| Crystal | Space group | System | Functional | Remark | Result | observed |
|---|---|---|---|---|---|---|
| α-cristobalite silica | P4_12_12 | - | DD-r2SCANH | - | calculated band gap 10.5 eV | SiO2 (amorphous): band gap = 8.8 eV (photoconductivity threshold taken as the gap) |
| C4H16Cl6N2Pt | Immm | uniaxially strained by -0.8% along [100] | r2SCAN+D3(BJ) | - | volume 13 Å³/atom | - |
| Pb2AlNbO6 | Fm-3m | - | vdW-DF2 | - | bulk modulus 157 GPa | - |
| AgLiMnAsTe4 | I-4 | - | BEEF-vdW | - | calculated band gap 0.0 eV | - |
| W4CuAgGa2 | Pm | +1.5% biaxial strain in the (001) plane | DFT-r2SCAN | - | calculated band gap 0.0 eV | - |
| IrPtAg3Al5 | P4mm | - | MACE-MPA-0 (machine-learned potential) | - | volume 16 Å³/atom | - |
| K2Cd2STeSe | Cm | - | DFT-PBEsol | - | mean electron effective mass 0.19 m_e | - |
| Cd2Zn6SeSTe6 | Cm | - | SevenNet-l3i5 (machine-learned potential) | - | volume 29 Å³/atom | - |
| Sr5Bi2OTe | P4/mmm | - | DFT-HSE06 | - | calculated band gap 1.4 eV | - |
| LaRuSi2 | Cmcm | - | DFT-r2SCAN | - | elastic Debye temperature 415.1 K | - |
| Mn3HgS4 | Pmm2 | - | DFT-PBEsol | not the ground state | volume 22 Å³/atom | - |
| Rh2NiSe6 | C2/m | - | DFT-PBEsol | - | density 7.442 g/cm³; mean distance to the nearest neighbour 2.427 Å; lattice constant a 18.35 Å; lattice constant b 3.684 Å; lattice constant c 4.875 Å; β of the conventional cell 90.41 ° | - |
| BaFe4O7 | P6_3/m | uniaxially strained by +0.75% along [1-100] | DFT-r2SCAN | not the ground state | net magnetic moment 1.7 μB/atom | - |
| vanadium disulfide | P-6m2 | - | r2SCAN+D3(BJ) | - | density of states within about 0.2 eV of the Fermi level 0.152 states/eV per atom; spin polarisation near the Fermi level -58.95 %; largest spin moment on one atom 1.013 μB | - |
| PbZrO3 | R-3 | +1% uniaxial strain along [0001] | DFT-r2SCAN | - | hole mass (harmonic mean over directions) 0.811 m_e; energy relative to the unstrained cell -0.084 meV/atom; uniaxial stress, positive in tension 0.097 GPa | - |
| calcium metatantalate | P4/mmm | in the unit cell of SrTa2O6 | DFT-PBEsol | - | shear modulus (Hill average) 96.13 GPa; Young's modulus (Hill average) 247.7 GPa; elastic constant C11 420.9 GPa; elastic constant C12 52.11 GPa; elastic constant C13 97.77 GPa | - |
| barium aluminate | P6_322 | under biaxial strain of +2.4% in the (0001) plane, other dimensions fixed | DFT-HSE06 | doubtful | hole mass (harmonic mean over directions) 2.695 m_e | - |
| Sc4MnPd2Zn | R-3m | - | r2SCAN+rVV10 | - | density of states within about 0.2 eV of the Fermi level 0.574 states/eV per atom | - |
| Ta2Se3 | P21/m | - | DFT-PBEsol | - | volume 19 Å³/atom | - |
| InLaAu2Zn2 | C2/m | - | DFT-PBEsol | doubtful: it relaxed to a cell whose proportions differ from the given one's by over 8% | lowest optical phonon at the zone centre (negative if imaginary) 40.86 cm⁻¹ | - |
| In5AlP5Sb | P3m1 | ε = +2% along [1-100], all other strain components zero | PET-OMat-S (machine-learned potential) | - | energy relative to the unstrained cell 3.104 meV/atom; uniaxial stress, positive in tension 1.819 GPa | - |
| LuAlC | Cmcm | - | DFT-HSE06 | - | density of states within about 0.2 eV of the Fermi level 0.079 states/eV per atom | - |
| Hf2Ti2C3 | C2/m | - | MACE-MPA-0 (machine-learned potential) | without LO-TO splitting | highest zone-center phonon frequency 611 cm-1 | - |
| TiPt2SSe5 | Cm | - | rev-vdW-DF2 | - | formation energy -0.6 eV/atom | - |
| Y3RhAgPdGa3 | P-6 | - | rev-vdW-DF2 | - | density of states within about 0.2 eV of the Fermi level 0.808 states/eV per atom | - |
| hexagonal La2O3 | P-3m1 | +3.6% shear strain between [11-20] and [1-100] | MN12-L | - | calculated band gap 3.8 eV | unstrained La2O3 (P-3m1): band gap = 5.4 eV (single crystal, optical absorption edge) |
| ordered SnCd3Se3Te0.5S0.5 | Imm2 | - | DFT-HSE06 | - | calculated band gap 0.0 eV | - |
| C6Cl2N4S2 | P2_1/c | external pressure of 6 GPa | r2SCAN+D3(BJ) | - | volume 13 Å³/atom | C6Cl2N4S2 (P21/c) at ambient pressure: volume = 15.53 Å³/atom (293 K, diffraction) |
| distorted-rutile niobium dioxide | I4_1/a | - | DFT-HSE06 | - | lowest optical phonon at the zone centre (negative if imaginary) 75.55 cm⁻¹ | - |
| Rh5Fe | P4/mmm | external pressure of 10 GPa | DFT-PBEsol | not the ground state | calculated band gap 0.0 eV | - |
| ordered W0.75Mo0.25Se1.5Te0.5 | Pmm2 | [010], [001] shear strain component = +4.5% | HSE06@PBE | - | calculated smallest direct gap 1.324 eV | - |
| Ti2TaAl3 | Cmmm | - | DFT-PBEsol | - | volume 16 Å³/atom | - |